Compound & Symmetry & System & Method & Remark & Result & observed \\
\hline
Cd$_{4}$Te$_{3}$Se & No. 215 & (111) biaxial strain, ε = -0.5% & bond-order (force field) & - & energy relative to the unstrained cell 0.390 meV/atom; mean in-plane stress, positive in tension -0.380 GPa & - \\
InGaO$_{3}$ & No. 161 & - & GGA-PBEsol & - & lattice constant a 5.267 Å; lattice constant c 13.81 Å; density 6.982 g/cm³; mean distance to the nearest neighbour 1.980 Å & - \\
WMoSe$_{2}$Te$_{2}$ & No. 156 & - & PBE+D3(BJ) & - & density 8.741 g/cm³; mean distance to the nearest neighbour 2.601 Å; lattice constant a 3.387 Å; lattice constant c 13.25 Å; mean distance from the Mo site to its 6 nearest neighbours 2.625 Å & - \\
Y$_{3}$Sc$_{2}$InN$_{6}$ & No. 8 & (010) biaxial strain, ε = -1.5% & GGA-PBEsol & - & electron effective mass 0.32 electron masses & - \\
Sr$_{2}$TiN$_{2}$Br$_{2}$ & No. 139 & [001] axis strained uniaxially by +0.8% & GGA-PBEsol & - & lattice constant a 4.106 Å; lattice constant c 16.35 Å; density 4.952 g/cm³; mean distance to the nearest neighbour 2.431 Å; shortest distance from N to its first shell of neighbours 2.053 Å; longest distance from N to its first shell of neighbours 2.053 Å & - \\
ScSi$_{2}$TaO$_{8}$ & No. 119 & [001] axis strained uniaxially by +1% & GGA-PBE & - & hole mass (harmonic mean over directions) 2.478 m_e; energy relative to the unstrained cell 1.281 meV/atom; uniaxial stress, positive in tension 3.770 GPa & - \\
bixbyite In2O3 & Ia-3 & - & GGA-PBEsol & - & formation energy -1.69 eV per atom & formation enthalpy = -925.79 kJ/mol (cubic, 298.15 K) \\
ZrGeO4 & Cmmm & - & PW91 & - & calculated smallest direct gap 1.191 eV & - \\
NaHg3 & Pm-3m & - & GGA-PBEsol & - & Poisson's ratio (Hill average) 0.366; longitudinal speed of sound in a polycrystal 1.944 km/s; transverse speed of sound in a polycrystal 0.894 km/s; elastic Debye temperature 105.1 K & - \\
La$_{2}$Ni$_{8}$ZnGa & No. 187 & - & r²SCAN & - & density of states within about 0.4 eV of the Fermi level 0.711 states/eV per atom & - \\
Zn$_{3}$SeTe$_{2}$ & No. 21 & - & HSE06@PBE & - & calculated band gap 1.09 eV & - \\
ZrN & No. 139 & pressure: 10 GPa & GGA-PBEsol & - & lattice constant a 3.182 Å; lattice constant c 4.504 Å; density 7.662 g/cm³; mean distance to the nearest neighbour 2.250 Å; mean distance from the Zr site to its 6 nearest neighbours 2.251 Å & ZrN (Fm-3m) at ambient pressure: density = 7 g/cm³ (ceramic, true specific gravity) \\
half-Heusler TiPdSn & F-43m & - & optB88-vdW & - & shear modulus (Hill average) 43.82 GPa; Young's modulus (Hill average) 116.5 GPa; elastic constant C11 159.3 GPa; elastic constant C12 91.48 GPa; elastic constant C44 52.00 GPa & - \\
BiSbO4 & P21/c & - & B3LYP & - & calculated smallest direct gap 3.148 eV & - \\
cubic NaTaO$_{3}$ & No. 221 & - & r²SCAN & - & calculated smallest direct gap 3.582 eV & NaTaO3 (Pnma): band gap = 3.91 eV \\
SnSi$_{5}$C$_{3}$Ge$_{3}$ & No. 156 & - & SevenNet-0 (machine-learned potential) & doubtful: it relaxed to a cell whose proportions differ from the given one's by over 8% & elastic constant C44 34.01 GPa & - \\
Nb$_{2}$S$_{3}$Se & - & 2D sheet & LDA & doubtful & work function 6.17 eV & - \\
rutile WO2 & P42/mnm & -1.2% biaxial strain in the (001) plane & PET-OMAD-S (machine-learned potential) & - & volume 10.8 Å³ per atom & unstrained WO2 (P21/c): volume = 11.09 Å³/atom (diffraction) \\
HgZnTe$_{2}$ & No. 160 & - & TASK & - & calculated band gap 1.08 eV & - \\
Y$_{2}$TaNbO$_{8}$ & No. 115 & (100) biaxial strain, ε = -1% & HSE06@PBE & - & calculated band gap 3.88 eV & - \\
Hf4ZrS10 & - & sheet, +3% uniaxial strain in its plane, at right angles to a shortest lattice vector & WC & - & electron affinity 5.20 eV & - \\
W$_{2}$Mo$_{2}$SSe$_{7}$ & No. 156 & (0001) biaxial strain, ε = -1.6% & PBE+D3(BJ) & - & calculated band gap 0.61 eV & - \\
Y$_{2}$FeO$_{4}$ & No. 61 & - & r²SCAN & - & magnetic moment 0.00 μB per atom & - \\
Ge$_{2}$Ga$_{2}$Te$_{5}$ & No. 164 & (0001) biaxial strain, ε = +1% & r²SCAN+rVV10 & - & lattice constant a 4.130 Å; lattice constant c 16.61 Å; density 6.245 g/cm³; mean distance to the nearest neighbour 2.826 Å; shortest distance from Te to its first shell of neighbours 2.728 Å; longest distance from Te to its first shell of neighbours 3.080 Å & - \\
Au3PdSn4 & P2/m & -2% uniaxial strain along [100] & GGA-PBE & - & calculated band gap 0.00 eV & - \\
TiPtS$_{2}$Se$_{2}$ & No. 12 & - & rVV10 & - & lattice constant a 13.13 Å; lattice constant b 3.600 Å; lattice constant c 6.081 Å; density 5.999 g/cm³; mean distance to the nearest neighbour 2.493 Å; β of the conventional cell 116.4 ° & - \\
MnFe$_{2}$ & No. 67 & (100) biaxial strain, ε = +2.4% & GGA-PBEsol & - & longest distance from Fe to its first shell of neighbours 2.449 Å; strain normal to the (100) plane -2.505 % & - \\
NaCuTiN$_{2}$ & No. 115 & - & GGA-PBE & - & calculated smallest direct gap 1.393 eV & - \\
CoIr$_{2}$Si$_{6}$ & No. 164 & - & GGA-PBEsol & - & density 7.880 g/cm³; mean distance to the nearest neighbour 2.358 Å; lattice constant a 3.893 Å; lattice constant c 9.824 Å; mean distance from the Ir site to its 8 nearest neighbours 2.449 Å & - \\
alpha-quartz GeO2 & P3221 & - & mBJ & - & electron effective mass 0.55 electron masses & - \\
Pt$_{3}$NiSi$_{4}$ & No. 26 & (001) biaxial strain, ε = +1.5% & SevenNet-l3i5 (machine-learned potential) & - & energy relative to the unstrained cell 4.026 meV/atom; mean in-plane stress, positive in tension 2.942 GPa & - \\
AuCuIn$_{2}$O$_{4}$ & No. 12 & - & vdW-DF & - & electron effective mass 0.52 electron masses & - \\